DFT (PBEsol) predicts that the (110) face of Ag2BaY (space group #123) (5.3 Å thick film) has a surface energy per unit area of 0.70 J/m².
SCAN gives a neutral Sn-on-Yb antisite defect (Sn_{Yb}) (11-fold site) in SnYb2 (space group #194) (36-atom simulation cell) a D(E) averaged from about 0.4 eV below to about 0.4 eV above EF of 0.195 states/eV per atom.
HSE06 hybrid DFT gives a neutral vacancy on the O sublattice (V_{O}) (next to 2 Ta) in Ba2O6ScTa (space group #123) (40-atom simulation cell) a calculated largest eigenvalue gap in the neighborhood of the Fermi level of 2.681 eV and a calculated energy gap between occupied and unoccupied states of 1.698 eV. As measured, undoped Ba2O6ScTa (Fm-3m) has a band gap of 4.66 eV (powder, diffuse reflectance).
DFT (PBEsol) predicts that a (11-20)-cut slab of platinum monoboride (around 9 angstroms thick, outermost platinum swapped out for nickel) has a mean NN distance of 1.931 Å, a thickness t measured between outermost atomic centres of 7.096 Å and a nearest-neighbour distance from a substitution site to the rest of the slab of 1.948 Å.
DFT (PBEsol) gives Ge incorporated on the Ga sublattice (Ge_{Ga}) (site 2 of 3) in AlGa6Sb7 (space group #44) (1/12 substitution) a calculated energy gap between occupied and unoccupied states of 0.000 eV.
DFT-LDA predicts that a neutral Mn-on-Ga antisite defect (Mn_{Ga}) in GaMnMoN (space group #164) (32-atom simulation cell) has a D(E) averaged from about 0.4 eV below to about 0.4 eV above EF of 0.642 states/eV per atom, an electron spin polarization in an energy window around EF of -23.49 %, a total spin moment per cell of 18.21 μB and a maximum local spin moment of 3.495 μB.
DFT-LDA predicts that AlCo2Ru (space group #225) has a D(E) averaged from about 0.2 eV below to about 0.2 eV above EF of 1.078 states/eV per atom, a Fermi-surface average of vF of 2.148 10⁵ m/s, an electron spin polarization in an energy window around EF of -39.74 % and a maximum local spin moment of 1.347 μB.
rVV10 predicts that a nanosheet of ruthenium monosulfide (space group #129) (1-layer) has a workfunction of 4.83 eV.